Calculated properties

Formula  Space group  System  Functional  Remark  Result  lab value
ScCo2  Fd-3m  -  HSE06  doubtful: the cell isn't fully relaxed  formation enthalpy -0.28 eV atom⁻¹  formation enthalpy -97.49 kJ/mol (powder, direct synthesis calorimetry)
Pd<sub>2</sub>V<sub>2</sub>GeSi  Pmc2<sub>1</sub>, No. 26  on the lattice of Ta2Pd2GeSi  HSEsol  -  net spin moment 0.60 μB/atom  -
PtNiSe<sub>2</sub>  Pnnm, No. 58  -  PBEsol  -  formation enthalpy -0.16 eV atom⁻¹  -
Ni<sub>9</sub>Hf<sub>2</sub>Mg  P4/mmm, No. 123  +2.4% biaxial strain in the (001) plane  BEEF-vdW  -  net spin moment 0.07 μB/atom  -
germanium(II) oxide  -  nanosheet  PBEsol  -  ionization potential 5.59 eV  -
inverse Heusler CoMn<sub>2</sub>Ge  -  +3.6% uniaxial strain along [110]  MACE-MPA-0 (machine-learned potential)  -  mean atomic volume 12.1 Å³ per atom  -
Al<sub>6</sub>NiCo<sub>3</sub>  Amm2, No. 38  on the lattice of Ru3NiAl6  r2SCAN  -  DOS within ~0.2 eV of E<sub>F</sub> 0.190 states/eV per atom; degree of spin polarisation around E<sub>F</sub> 21.03 %; maximum spin magnetic moment on a single atom 1.212 μ_B  -
Hg<sub>2</sub>SnPb<sub>2</sub>Te<sub>5</sub>  R3m, No. 160  -  PBEsol  -  formation enthalpy -0.22 eV atom⁻¹  -
CsH<sub>5</sub>P<sub>2</sub>O<sub>8</sub>  P-1, No. 2  +1.5% biaxial strain in the (100) plane  HSE06  -  calculated band-gap energy 7.63 eV  -
Nb<sub>2</sub>Pd<sub>3</sub>S<sub>8</sub>  P-3m1, No. 164  -  r2SCAN+D3(BJ)  doubtful  hole eff. mass (directional harmonic avg.) 1.821 mₑ  -
delafossite copper gallium oxide  R-3m, No. 166  -  PBEsol+D3  -  mean atomic volume 10.8 Å³ per atom  volume 11.32 Å³/atom (diffraction)
ZnMgBa<sub>2</sub>N  P4/mmm, No. 123  -  PBEsol  -  bulk modulus 40 GPa  -
AgCs<sub>3</sub>H<sub>4</sub>  Imm2, No. 44  -  r2SCAN  -  calculated band-gap energy 2.49 eV  -
NbTi<sub>2</sub>CrN<sub>4</sub>  C2/m, No. 12  -  r2SCAN  -  net spin moment 0.26 μB/atom  -
BaAl2PbO6  R-3  -  r2SCAN+D3(BJ)  -  mean atomic volume 14.8 Å³ per atom  -
Ti<sub>3</sub>C  Cmcm, No. 63  -  r2SCAN  -  mass per unit volume 4.826 g/cm3; mean nearest-neighbour (NN) spacing 2.238 angstrom; lattice parameter a 3.057 angstrom; b-axis lattice constant 9.780 angstrom; c-axis length 7.164 angstrom; average first-shell bond length around the Ti site 2.715 angstrom  -
hexagonal ZIS  P-3m1, No. 164  -  HSE06+D3  -  lattice parameter a 3.889 angstrom; c-axis length 25.07 angstrom; mass per unit volume 4.280 g/cm3; mean nearest-neighbour (NN) spacing 2.416 angstrom  a = 3.85, c = 24.68 Å (polytype IIa, 300 K); ZnIn2S4 ((III)a layered polytype, R3m): density 4.42 g/cm³
Cu<sub>2</sub>Co<sub>3</sub>Ti<sub>2</sub>  R3m, No. 160  -  EAM (force field)  without LO-TO splitting  highest phonon wavenumber at q = 0 (without LO–TO splitting) 308 cm-1  -
tungsten  Pm-3n, No. 223  +1% uniaxial strain along [111]  EAM (force field)  -  mean atomic volume 15.3 Å³ per atom  unstrained W (Pm-3n): volume 16.42 Å³/atom (diffraction)
MoTiS<sub>2</sub>Te<sub>2</sub>  P-6m2, No. 187  -  LDA  -  mean atomic volume 20.2 Å³ per atom  -
HfSnK<sub>2</sub>Se<sub>4</sub>  P-1, No. 2  -  r2SCAN  -  mass per unit volume 5.186 g/cm3; mean nearest-neighbour (NN) spacing 2.846 angstrom; lattice parameter a 8.263 angstrom; b-axis lattice constant 8.437 angstrom; c-axis length 8.670 angstrom  -
Bi<sub>4</sub>SnCd<sub>3</sub>Cu<sub>4</sub>  P-43m, No. 215  -  LDA  -  calculated band-gap energy 0.00 eV  -
Ru<sub>6</sub>Sc<sub>2</sub>B  Fm-3m, No. 225  -  PET-MAD-S 1.6 (machine-learned potential)  -  stiffness matrix element C11 73.77 GPa; stiffness matrix element C12 271.2 GPa; stiffness matrix element C44 13.44 GPa  -
MoTa<sub>2</sub>Ti  Pm-3m, No. 221  -  PET-MAD-S 1.6 (machine-learned potential)  -  G<sub>Hill</sub> 52.19 GPa; Young's modulus E in the Hill approximation 139.6 GPa; ω<sub>max</sub>(Γ) of the simulation cell 234.9 cm-1; E − E(Fm-3m ordering) -2.347 meV atom⁻¹; Poisson's ratio from the Hill-averaged bulk and shear moduli 0.337; longitudinal wave velocity of the polycrystalline aggregate 4.182 km/s  -
Sr<sub>2</sub>Ca<sub>2</sub>AsBiO  I4mm, No. 107  -1.5% biaxial strain in the (110) plane  r2SCAN  doubtful  optical extinction coefficient at a wavelength of 589 nm 0.219  -
CoW  Pmma, No. 51  -  PBEsol  -  DOS within ~0.4 eV of E<sub>F</sub> 0.903 states/eV per atom  -
ZnCuNiY  R3m, No. 160  +2% uniaxial strain along [11-20], other dimensions held  CHGNet 0.3.0 (machine-learned potential)  -  E<sub>strain</sub> 2.754 meV atom⁻¹; uniaxial stress (tension positive) 2.471 GPa  -
C<sub>6</sub>H<sub>2</sub>B<sub>2</sub>Cl<sub>2</sub>O<sub>4</sub>  P-1, No. 2  at 6 GPa  rVV10  -  mean atomic volume 10.3 Å³ per atom  C6H2B2Cl2O4 (P-1) at ambient pressure: volume 13.04 Å³/atom (100 K, diffraction)
La<sub>5</sub>N<sub>4</sub>As  Immm, No. 71  -  HSE06  -  calculated band-gap energy 0.00 eV  -
Al<sub>3</sub>Cu<sub>3</sub>Ag  I4mm, No. 107  -  HSE06  -  DOS within ~0.2 eV of E<sub>F</sub> 0.138 states/eV per atom  -
CrNa<sub>3</sub>H<sub>6</sub>  C2/m, No. 12  -0.5% biaxial strain in the (001) plane  HSE06  -  net spin moment 0.30 μB/atom  -
IrCr<sub>5</sub>  P4/mmm, No. 123  -  PET-OMat-S (machine-learned potential)  -  formation enthalpy 0.02 eV atom⁻¹  -